monoclinic Ag3RbSe2 (C2/m, no. 12) | r2SCAN | V/N 25.1 Å^3/atom; vs measured: volume = 24.75 Å³/atom (diffraction)
cubic Sn3NiLa (Pm-3m, no. 221) | r2SCAN | V/N 25.2 Å^3/atom
monoclinic MoPrBa2O6 (C2/m, no. 12) | r2SCAN+U | V/N 15.8 Å^3/atom
tetragonal Sn2AgCaTe4 (P4/mmm, no. 123) | r2SCAN+rVV10 | V/N 29.8 Å^3/atom
rhombohedral MoCrNa2O4 (R-3m, no. 166) | r2SCAN+U | V/N 10.9 Å^3/atom
LiFeTiO4 (P212121) | r2SCAN+U | V/N 10.4 Å^3/atom
trigonal Na4N3I3 (P-3m1, no. 164) | PBE | V/N 33.6 Å^3/atom
NiVOF5 (Pc) | r2SCAN+U+rVV10 | V/N 11.7 Å^3/atom
tetragonal TiMnO4 (I41/a, no. 88) | r2SCAN | V/N 9.8 Å^3/atom
cubic CeCs2Cl6 (Fm-3m, no. 225) | PBE | V/N 36.8 Å^3/atom; vs measured: CeCs2Cl6 (P-3m1): volume = 32.48 Å³/atom (diffraction)
triclinic Cu3LiO4 (P-1, no. 2) | r2SCAN | V/N 9.9 Å^3/atom
cubic AlAgLa2 (Fm-3m, no. 225) | PBE | V/N 28.3 Å^3/atom